A 2D sheet of SSb3Sc3Se2Te6 was studied in DFT-PBE, where its calculated band gap equals 0.8 eV.
Experiment gives GaSe (P63mc) a band gap of 3.0 eV (film, 2 layers, 77 K, scanning tunnelling spectroscopy). A sheet of delta-GaSe (space group P63mc) (4 layers) was studied in DFT (LDA), where its calculated band gap equals 1.1 eV.